DFT results

Mo₂NbS₄Se₂ (No. 156) | DFT-LDA | DOS within ~0.2 eV of E_F 0.333 states/eV per atom
BiSb₃Se₃ (No. 166) | rVV10 | E_form -0.23 eV atom⁻¹
C15 Fe₂Zr, at the lattice parameters of NpFe₂ | r2SCAN meta-GGA (remark: doubtful: a control may not isolate what it is meant to, or may not be quite as described) | magnetic moment 1.15 μ_B/atom; vs measured: unstrained Fe2Zr (Fd-3m): saturation moment per atom 1.153 μB (single crystal, 4.2 K, saturation magnetization)
Ag₄Ba₂BiSn₃ (No. 115) | DFT-LDA | calculated energy gap 0.00 eV
karrooite (MgTi2O5) (Cmcm), +1.6% biaxial strain in the (010) plane, other dimensions held | TASK | calculated energy gap 3.60 eV; vs measured: unstrained MgTi2O5 (pseudobrookite, Cmcm): band gap 3.4 eV
Li2CN2 (I4/mmm) | HSE06@PBE | calculated energy gap 4.83 eV
GeHf₂ (No. 140) | EV93 | DOS within ~0.2 eV of E_F 0.382 states/eV per atom
Mo3Pt12Al (P4/mmm) | DFT (PBEsol) | DOS within ~0.4 eV of E_F 0.954 states/eV per atom | spin polarisation in the vicinity of the Fermi level 15.70 % | largest local spin magnetic moment μ_spin 1.348 μ_B
ClN₃Pb (No. 11) | HSE06 hybrid DFT | atomic volume 17.5 Å³ per atom
Mo₂STe₃ (No. 156), P3m1 chemical order, 22% hetero-pairs | PBE0 | calculated energy gap 1.38 eV
NNi₂ (No. 136) | PBEsol+DMFT | max. long-lived d moment (PM state) 0.133 μ_B | maximum equal-time d-shell moment 1.111 μ_B | quasiparticle mass renormalization 1.446
wurtzite InSb (No. 186), +2.4% strain along the [0001] axis, no transverse cell relaxation | SCAN | calculated energy gap 0.00 eV; vs measured: unstrained InSb (zincblende, F-43m): band gap 0.17 eV (300 K)
Ir₃Nb₄Pt (No. 10), P = 7.5 GPa | r2SCAN meta-GGA | d_max from Pt to its first coordination shell 2.826 Å | dilatation ΔV/V -2.604 %
CsErS₂ (No. 194) | HISS (remark: not the ground state) | magnetic moment 0.75 μ_B/atom
CuNdPb (No. 194) | PBEsol+SOC (remark: not the ground state) | magnetic moment 1.12 μ_B/atom
BaCuO₂ (No. 129) | DFT-LDA | DOS within ~0.2 eV of E_F 0.644 states/eV per atom | largest local spin magnetic moment μ_spin 0.000 μ_B
CSi₃ (No. 115) | r2SCAN meta-GGA | atomic volume 14.7 Å³ per atom
Al₂RuTi (No. 216), +0.75% biaxial strain parallel to (111) | MVS | direction-averaged hole mass m_h (harmonic mean) 0.615 m_0
S₂Ta (No. 187) | r2SCAN meta-GGA | DOS within ~0.4 eV of E_F 0.619 states/eV per atom
Heusler TiRu2Ga (Fm-3m) | r2SCAN-L | DOS within ~0.2 eV of E_F 0.881 states/eV per atom | average Fermi velocity 3.259 10⁵ m/s
InS (No. 58), uniaxial strain ∥ [100]: +3% | HSE06 hybrid DFT | unit cell dimension a 5.028 Å | b-axis lattice constant 10.49 Å | length of lattice vector c 3.940 Å | ρ 4.694 g/cm3 | avg. NN distance r_NN 2.517 Å | d_min(In–first shell) 2.517 Å; vs measured: InS (orthorhombic, Pnnm): a = 4.451, b = 10.65, c = 3.946 Å (single crystal, 275 K, single-crystal X-ray diffraction, on the paper's own axes); unstrained InS (Pnnm): density 5.18 g/cm³
CrF₂O (No. 123) | r2SCAN meta-GGA (remark: not the ground state; doubtful: two programs disagree under PBEsol) | single-crystal elastic constant C33 505.9 GPa
CdHg2Zn3Se6 (Pmm2) | HSE06 hybrid DFT | strong optical absorption onset E_onset at 10 μm⁻¹ 2.704 eV | reflectivity R(λ = 589 nm) 22.12 % | optical constant n at 589 nm 2.737 | absorption index k at 589 nm 0.306 | optical constant n at 193 nm 2.644 | absorption index k at 193 nm 1.826
B1 NY, -1% biaxial strain parallel to (111) | MACE-MPA-0+D3(BJ) (machine-learned potential) | elastic strain energy 3.488 meV atom⁻¹ | mean in-plane stress (negative in compression) -3.928 GPa